dicobalt carbide (Co2C) (Pnnm), +0.8% [001] uniaxial strain / r²SCAN / volume 8.9 Å³ per atom; vs measured: unstrained Co2C (Pnnm): volume 9.38 Å³/atom (diffraction)
Ni2AgRu4 (Imm2) / PET-OMat-S (machine-learned potential) / volume 13.6 Å³ per atom
TaWSSe3 (P-3m1), at 4 GPa / r2SCAN+D3(BJ) / volume 19.3 Å³ per atom
ScInCS (P2/m) / GGA-PBEsol / volume 15.7 Å³ per atom
RbCrS2O8 (P-3) / r²SCAN / volume 13.8 Å³ per atom
Pt2ZnGe2 (P-3m1), at 2 GPa / HSE03 / volume 16.6 Å³ per atom
chalcopyrite zinc silicon phosphide, under biaxial strain of -0.8% in the (110) plane / PET-OMat-S (machine-learned potential) / volume 19.1 Å³ per atom
Zn3TlFeO6 (R3m) / PET-OMat-S (machine-learned potential) / volume 12.8 Å³ per atom
Cd2Hg3S2Te3 (Imm2), pressure: 3 GPa / PET-OMat-S (machine-learned potential) / volume 24.8 Å³ per atom
Ti2V4Pd3 (Fmm2) / SevenNet-l3i5 (machine-learned potential) / volume 14.8 Å³ per atom
silver tetracyanoborate (AgBC4N4) (P-43m), under biaxial strain of -1.6% in the (001) plane / HSE / volume 19.2 Å³ per atom
Pd20AgAu3 (I4/mmm), +0.8% [110] uniaxial strain / PET-OMat-S (machine-learned potential) / volume 15.7 Å³ per atom
TeAsCl (P3m1) / HSE06+D3 / volume 26.8 Å³ per atom
VMnAl2 (P4/mmm), under biaxial strain of +3% in the (001) plane / GGA-PBEsol / volume 13.5 Å³ per atom
Mg2Sc2Co (I4/mmm), pressure: 4 GPa / LAK / volume 19.6 Å³ per atom
zinc-blende cadmium selenide (F-43m) / GGA-PBEsol / volume 28.0 Å³ per atom; vs measured: CdSe (P63mc): volume 28.05 Å³/atom (diffraction)
Ag3Al5 (Cm) / EAM (force field) / volume 16.7 Å³ per atom
PtAl (P6_3/mmc) / r²SCAN / volume 16.6 Å³ per atom
Fe5Co3 (I4/mmm) / GGA-PBEsol / volume 11.0 Å³ per atom
MnP-type MoAs (Pnma), +0.75% uniaxial strain along [010] / HSEsol / volume 15.6 Å³ per atom
V2WMn2 (R-3m) / HSE / volume 12.5 Å³ per atom
NbPt5Zn2 (I4/mmm), -2% biaxial strain in the (001) plane / r²SCAN / volume 14.8 Å³ per atom
KPbTa2O6 (Fm-3m), -1% [110] uniaxial strain / r²SCAN / volume 13.0 Å³ per atom
AgAu5Sn4Sb4 (P-1), pressure: 2 GPa / GGA-PBEsol / volume 23.2 Å³ per atom
Ru2CuAl (P4/mmm) / PET-OMat-S (machine-learned potential) / volume 13.2 Å³ per atom
CdI3 (C2) / PET-OMAD-S (machine-learned potential) / volume 42.6 Å³ per atom
Zn4AlGaO7 (P6_3/mmc), under biaxial strain of +1.5% in the (0001) plane / CHGNet 0.3.0+D3(BJ) (machine-learned potential) / volume 11.4 Å³ per atom
Nb2CoAl3 (R-3m) / r²SCAN / volume 14.7 Å³ per atom
cupric oxide (CuO) (P4_2/mmc), under biaxial strain of +1.5% in the (110) plane / GGA-PBEsol / volume 10.8 Å³ per atom; vs measured: unstrained CuO (C2/c): volume 10.13 Å³/atom (diffraction)
hexagonal ZrO (P-62m) / BLYP / volume 13.6 Å³ per atom; vs measured: ZrO (Fm-3m): volume 12.33 Å³/atom (diffraction)
HfZr5GaSb2 (Amm2), under biaxial strain of -3% in the (001) plane / r²SCAN / volume 21.1 Å³ per atom
Pd2Ni2Al (I4/mmm) / PET-OMat-S (machine-learned potential) / volume 13.2 Å³ per atom